wurtzite TeZn in #186, -0.75% (10-10) biaxial strain | r²SCAN | theoretical band gap 1.86 eV [experimental value: TeZn (P63mc): band gap 2.3 eV (nanostructure, micro-photoluminescence of single nanowires at room temperature)]
AgGa2LiTe4 in #82 | GGA-PBEsol | formation energy per atom -0.40 eV/atom
BaMgO8Si2Sr2 in #164, same cell size and shape as BaCa2MgSi2O8 | HSE06+BSE | index of refraction at 589 nm (excitons included) 1.889
AlGa4P6Sc in #156 | GFN1-xTB (tight binding) | cell volume per atom 22.0 Å^3/atom
Cs4Cu4SeTe3 in #8, uniaxial strain ∥ [100]: -3% | PET-OMAD-S (machine-learned potential) | strain energy per atom 1.725 meV per atom | σ_uniaxial (tensile > 0) -0.454 GPa
Ag2BrCl3 in #6 | HISS | near-Fermi-level density of states (DOS, window half-width ≈ 0.4 eV) 0.572 states/eV per atom
Au2CdSn in #225 | HSE | near-Fermi-level density of states (DOS, window half-width ≈ 0.2 eV) 0.379 states/eV per atom | ⟨vF⟩ 12.42 10⁵ m/s | C11 80.72 GPa | C12 84.11 GPa | C44 -0.63 GPa
Ba4Se8SiSn in #6, same cell size and shape as Ba4SnSiS8 | r²SCAN | wavenumber of the lowest-lying optical phonon at the Brillouin zone centre (negative if imaginary) 42.30 cm⁻¹ | average high-frequency dielectric constant 5.772 | n∞ (orientational average) 2.402
GaN in #160, +1.6% (0001) biaxial strain | r²SCAN | strain energy per atom 8.043 meV per atom | ⟨σ∥⟩ (tension positive) 6.897 GPa
PdNi in R-3m | BLYP+SOC | near-Fermi-level density of states (DOS, window half-width ≈ 0.4 eV) 1.487 states/eV per atom | max. atomic spin moment ms 0.792 μ_B | maximum absolute local orbital moment 0.072 μ_B
NbO4Y in #13 | r²SCAN | distance from oxygen to the closest atom in its first coordination shell 1.857 angstrom | first-shell O bond distance (max.) 1.964 angstrom
I4Li2Mg in #65, same cell size and shape as Li2CdI4 | HSE06+BSE | index of refraction at 589 nm (excitons included) 2.176
CuLa in #166 | GGA-PBEsol | near-Fermi-level density of states (DOS, window half-width ≈ 0.2 eV) 1.094 states/eV per atom | c-axis Drude plasma frequency 3.218 eV | directionally averaged resistivity–mean free path product 13.33 10⁻¹⁶ Ω m² | resistivity–mean free path product in the basal plane 12.71 10⁻¹⁶ Ω m² | bulk resistivity × MFP, c direction 14.76 10⁻¹⁶ Ω m²
SiC in Cmmm, +1.6% biaxial strain in the (001) plane | PET-OMat-S+D3(BJ) (machine-learned potential) | strain energy per atom 6.434 meV per atom | ⟨σ∥⟩ (tension positive) 4.303 GPa
PtRh in #166 | r²SCAN | ab-plane electron-phonon resistivity at 300 K 8.550 μΩ·cm | c-axis electron-phonon resistivity at 300 K 7.197 μΩ·cm | electron-phonon coupling strength λ 0.512 | electron MFP at 300 K 5.275 nm
BaCd2 in #191 | GGA-PBEsol | formation energy per atom -0.31 eV/atom
Li2Ti in #191 | HSE (remark: without LO-TO splitting) | top zone-centre optical mode 382 cm⁻¹
Mg2Cd3SeTe4 in R3m, +2.4% biaxial strain in the (10-10) plane, other dimensions held | HSE | theoretical band gap 1.32 eV
AuCu2Zn in I4/mmm | HSE | near-Fermi-level density of states (DOS, window half-width ≈ 0.2 eV) 0.225 states/eV per atom | ⟨vF⟩ 14.66 10⁵ m/s
Cu2MgSc in #194 | HSE (remark: doubtful: it includes the strain energy of another functional's geometry) | formation energy per atom -0.18 eV/atom
HgPd2Cu3 in P-3m1 | r²SCAN | near-Fermi-level density of states (DOS, window half-width ≈ 0.4 eV) 0.331 states/eV per atom | highest phonon frequency at q = 0 for the cell used in the calculation 200.4 cm⁻¹
Cd2Hg2SSe3 in #156 | GGA-PBEsol | bulk modulus 53 GPa
YBi2O4Br in P4/mmm | HSE | theoretical minimum direct band gap 2.879 eV
S2SeSiY4 in #10 | optB88-vdW (remark: doubtful: it includes the strain energy of another functional's geometry) | formation energy per atom -1.88 eV/atom